Simulation summary

## BiHC₂O₆ (C2)
hybrid DFT (HSE06) results
total magnetic moment per atom: 0.00 μB/atom

## ordered Rb₀.₅K₀.₅Cl (R3̄m)
hybrid DFT (HSE06) results
calculated direct band gap: 6.45 eV

## lithium arsenide Li₃As (Fm3̄m)
DFT (r2SCAN) results
total magnetic moment per atom: 0.00 μB/atom

## Zr3Ti2Ge3C (P63/mcm)
DFT (r2SCAN) results
total magnetic moment per atom: 0.00 μB/atom

## intermetallic LuCd₃ (Cmcm)
DFT (r2SCAN) results
incompressibility: 66 GPa

## Na₆Si₂O₇ (P1̄)
hybrid DFT (HSE06) results
calculated energy band gap: 5.31 eV

## calcium cadmium phosphide CaCd₂P₂ (P3̄m1)
hybrid DFT (HSE06) results
V/N: 22.5 Å³ per atom
lab value: volume = 22.28 Å³/atom (diffraction)

## Fe₅B₂P (I4/mcm)
DFT (r2SCAN) results
V/N: 9.7 Å³ per atom
lab value: volume = 9.70 Å³/atom (diffraction)

## sodium nickel gallium oxide NaNi₃GaO₅ (P2/m)
DFT (r2SCAN) results
total magnetic moment per atom: 0.00 μB/atom

## CaBe2O3 (Cmc21)
DFT (r2SCAN) results
shear modulus G: 88 GPa
elastic modulus (E): 222 GPa

## PON (P1)
r2SCAN+rVV10 results
formation energy: -1.25 eV atom⁻¹
lab value: PON (alloy, I-42d): formation enthalpy = -371.7 kJ/mol (298 K, high-temperature solution calorimetry in sodium molybdate melt)

## iron antimonide FeSb (P6₃/mmc)
DFT (PBEsol) results
maximum magnetic moment on an individual atom: 1.45 μB
magnetization: 0.00 T
magnitude of the spin polarization at the Fermi level: 0.0 %
energetic preference for ferromagnetism over the lowest-lying alternative ordering: -41 meV per magnetic atom

## Zr2CS MAX phase (P63/mmc)
DFT (r2SCAN) results
shear modulus G: 118 GPa
elastic modulus (E): 289 GPa

## NaCaAlF6 (P321)
DFT (r2SCAN) results
V/N: 12.9 Å³ per atom
lab value: volume = 12.95 Å³/atom (diffraction)

## barium nickel palladium phosphide BaNiPdP₂ (P4/nmm)
DFT (r2SCAN) results
formation energy: -0.84 eV atom⁻¹

## KMgNiF7 (P-1)
DFT (r2SCAN) results
mass of F₂ liberated in step 1 per unit mass of starting material: 3.7 %

## Si(TeO₃)₂ (P2₁/c)
DFT (PBE) results
V/N: 14.6 Å³ per atom

## MgTeO3 (R-3)
r2SCAN+rVV10 results
shear modulus G: 29 GPa
elastic modulus (E): 69 GPa

## sodium vanadium oxide NaVO₂ (P6₃/mmc)
DFT (r2SCAN) results
total magnetic moment per atom: 0.00 μB/atom

## PaOF₃ (Cc)
r2SCAN+rVV10 results
D_calc: 7.87 g/cc
cohesive energy: 6.50 eV atom⁻¹

## TlReO4 (I41/a), no spin
hybrid DFT (HSE06) results
calculated energy band gap: 4.64 eV

## rubidium potassium telluride RbKTe₃ (Pmmn)
hybrid DFT (HSE06) results
calculated energy band gap: 1.25 eV

## lutetium copper sulfide LuCuS₂ (Pnma)
hybrid DFT (HSE06) results
formation energy: -1.55 eV atom⁻¹

## rubidium bismuth tantalum oxide Rb₂BiTaO₆ (Fm3̄m)
DFT (r2SCAN) results
ion-clamped dielectric constant (r²SCAN): 5.52

## calcium chromium oxide Ca₂Cr₅O₁₀ (P1̄)
r2SCAN+U results
formation energy: -2.58 eV atom⁻¹

## titanium nitride Ti₄N (C2/m)
DFT (r2SCAN) results
V/N: 14.5 Å³ per atom

## magnesium nickel cobalt oxide MgNiCo₂O₄ (C2/m)
r2SCAN+U results
V/N: 9.4 Å³ per atom

## strontium tin sulfide SrSnS₂ (P2₁/c)
r2SCAN+rVV10 results
D_calc: 4.32 g/cc
energy above the convex hull of competing phases: -7 meV atom⁻¹
cohesive energy: 4.40 eV atom⁻¹

## intermetallic CaAuIn₂ (Cmcm)
DFT (r2SCAN) results
D_calc: 8.20 g/cc
energy above the convex hull of competing phases: -21 meV atom⁻¹
cohesive energy: 3.21 eV atom⁻¹
total density of states (TDOS) at E_F: 0.27 per eV per atom

## BaMn2O4 (Ama2)
r2SCAN+U+rVV10 results
calculated energy band gap: 1.79 eV

## CsAg (P42/nnm)
DFT (PBE) results
total magnetic moment per atom: 0.00 μB/atom

## rubidium iridium oxide Rb₂IrO₃ (P2₁/m)
DFT (r2SCAN) results
remark: the magnetic order is undecided
maximum magnetic moment on an individual atom: 0.35 μB
magnetization: 0.00 T
energetic preference for ferromagnetism over the lowest-lying alternative ordering: -1 meV per magnetic atom